DFT results

[r2SCAN meta-GGA] Al1 Cu1 Hf4 [P4/mmm]: density of states within about 0.2 eV of the Fermi energy = 0.636 states/eV per atom
[DFT (PBEsol)] Cd1 Li2 S1 Te1 [P3m1], +4.5% biaxial strain in the (0001) plane: me* = 0.14 m_e
[PET-OMAD-S+D3(BJ) (machine-learned potential)] C4H6O2 [P2_1/c]: volume per atom = 8.8 Å³ per atom
[AM05] Al2 Cd5 [C2/c] (remark: doubtful: it includes the strain energy of another functional's geometry): E_form = 0.12 eV atom⁻¹
[DFT (PBEsol)] Mg1 Sr2 Te3 [P-3m1], P3m1 order with 33% unlike pairs: configurational energy relative to the ordered P-3m1 structure containing 33% unlike pairs = 0.000 meV per atom
[DFT-LDA] C18H12ClN3O3 [P-1], at 8 GPa: volume per atom = 7.3 Å³ per atom [observed: C18H12ClN3O3 (P-1) at ambient pressure: volume 10.51 Å³/atom (293 K, diffraction)]
[SevenNet-0 (machine-learned potential)] Fe1 Ni4 Pt1 [Cmmm]: Hill-averaged shear modulus GH = 56.50 GPa, polycrystalline Young's modulus (Hill) = 154.5 GPa, ν (Hill average) = 0.367, longitudinal wave speed cL in a polycrystal = 4.862 km s⁻¹, polycrystalline shear wave velocity = 2.225 km s⁻¹, θD from elastic constants = 328.1 K
[DFT (PBEsol)] Ge1 O4 Si1 [C222_1]: calculated minimum direct band gap = 4.340 eV
[TPSS] double perovskite Ba2CoWO6: density of states within about 0.2 eV of the Fermi energy = 0.489 states/eV per atom, spin polarisation of the electronic states near the Fermi level = -99.99 %, largest atomic spin magnetic moment = 2.613 Bohr magnetons [observed: ordered moment 2 μB (cubic double perovskite, rock-salt ordered, powder, for Co, 2 K, neutron diffraction)]
[r2SCAN meta-GGA] Fe3 Ge4 Mn1 [R3], on the lattice of MnFe3Si4: net magnetization = 0.65 Bohr magnetons per atom
[r2SCAN+D3(BJ)] Cl6 Pt1 Sr1 [R-3m] (remark: doubtful): lattice parameter a = 9.680 angstrom
[r2SCAN meta-GGA] As3 Mo1 Nb1 [C2/m], -1.6% biaxial strain in the (100) plane: calculated energy band gap = 0.00 eV
[BEEF-vdW] Ba2 La1 O6 Ta1 [R-3], +1.5% uniaxial strain along [1-100]: volume per atom = 16.7 Å³ per atom
[WC] Pb2MgMoO6 [C2/m]: me* = 0.93 m_e
[MACE-MPA-0 (machine-learned potential)] CaAg6Sn2 [P4/mmm]: bulk modulus = 57 GPa
[SevenNet-l3i5 (machine-learned potential)] La4PdAg3 [Pmm2]: wavenumber of the lowest-lying optical phonon at the Brillouin zone centre (negative if imaginary) = 25.36 cm-1
[HSE06 hybrid DFT] Ge3 In2 Te6 [R-3m], on the lattice of Ge3Bi2Te6: calculated minimum direct band gap = 0.796 eV
[DFT (PBEsol)] ZnCuMo2O8 [P-1], at 4 GPa: volume per atom = 10.8 Å³ per atom
[MACE-MPA-0 (machine-learned potential)] α-rhombohedral B, +1.6% uniaxial strain along [11-20], other dimensions held: strain energy = 1.897 meV per atom, longitudinal stress in uniaxial tension (+) or compression (−) = 5.195 GPa
[r2SCAN+rVV10] S7 Sn5 [P-3m1]: mass density = 4.875 g/cm3, mean nearest-neighbour (NN) spacing = 2.665 angstrom, lattice parameter a = 3.872 angstrom, lattice parameter c = 21.47 angstrom, average distance from the S site to its first coordination shell = 2.744 angstrom
[MVS] W2S3 [P21/m], +1% biaxial strain in the (001) plane, other dimensions held: density of states within about 0.2 eV of the Fermi energy = 0.236 states/eV per atom
[DFT (PBEsol)] Bi9 Cd4 Sr9 [Pbam]: density of states within about 0.4 eV of the Fermi energy = 0.275 states/eV per atom
[r2SCAN+D3(BJ)] C6F15P [R-3], at 3 GPa: volume per atom = 10.8 Å³ per atom [observed: C6F15P (R-3) at ambient pressure: volume 12.85 Å³/atom (100 K, diffraction)]
[vdW-DF-cx] Se1 Zn1 [R-3m]: me* = 0.17 m_e [observed: Se1 Zn1 (F-43m): electron mass 0.13 m_e]